DFT results

fergusonite LaNbO4 (C2/c), V substituting for La, 1 in 4 by PBEsol → theoretical maximum gap around the Fermi energy 1.714 eV, theoretical occupied-unoccupied gap 0.105 eV; vs experiment: undoped LaNbO4 (monoclinic fergusonite, C2/c): band gap 4.35 eV (powder, UV-vis diffuse reflectance)
tetragonal AgHg2AlTe4 (I-42m), Au replacing Hg, 1/8 substitution by sX-LDA → theoretical maximum gap around the Fermi energy 0.562 eV, maximum site-projected spin moment 0.110 Bohr magnetons
chalcopyrite zinc tin antimonide, vanadium replacing Sn, doped with 25% vanadium by HSE06 (remark: doubtful: the moment doesn't fit the electron count, so bands are partly filled on this k-mesh) → theoretical maximum gap around the Fermi energy 0.739 eV, theoretical occupied-unoccupied gap 0.000 eV, total magnetization of the cell 2 Bohr magnetons, maximum site-projected spin moment 2.248 Bohr magnetons; vs experiment: undoped ZnSnSb2 (I-42d): band gap 0.4 eV
wurtzite cadmium(II) selenide, Zn replacing Cd, doped with 6.25% zinc by HSE06 → theoretical maximum gap around the Fermi energy 1.562 eV, theoretical occupied-unoccupied gap 1.562 eV; vs experiment: undoped CdSe (P63mc): band gap 1.74 eV (300 K)